First-principles data

With PBE, we obtain for SrMnBi₂ (space group I4̄m2) (+2.25% uniaxial strain along [110]) a largest spin moment on one atom of 3.799 μB. When unstrained SrMnBi2 (I4/mmm) is measured, the ordered moment is 3.75 μB (single crystal, for Mn, 10 K, single-crystal neutron diffraction).
With PBEsol, we obtain for manganese tungstate (space group P2/c) (spins ferromagnetic) a largest spin moment on one atom of 4.309 μB. Measurements on MnWO4 (P2/c) find an ordered moment of 4.6 μB (for Mn, at a low temperature, by neutron powder diffraction, on a polycrystal).
With PBE, we obtain for α-cobalt(II) sulfate (at 4.5 GPa) a largest spin moment on one atom of 2.485 μB. Experiment gives CoSO4 (CrVO4 type, Cmcm) at ambient pressure an ordered moment of 3.3 μB (for Co).
With AM05+U, we obtain for gadolinia (space group P4̄m2) a largest spin moment on one atom of 6.861 μB.
With PBE+U, we obtain for Ca2NiO3F (space group P4/nmm) a largest spin moment on one atom of 1.330 μB.
With PBE+U, we obtain for Gd3Ni6Al2 (space group Im-3m) a largest spin moment on one atom of 6.970 μB.
Calculations on Mn₆SbCoO₁₂ (space group P1) with PBE+U yield a largest spin moment on one atom of 4.010 μB.
With r2SCAN, we obtain for KMnVO₄ (space group Pnma) a largest spin moment on one atom of 4.520 μB.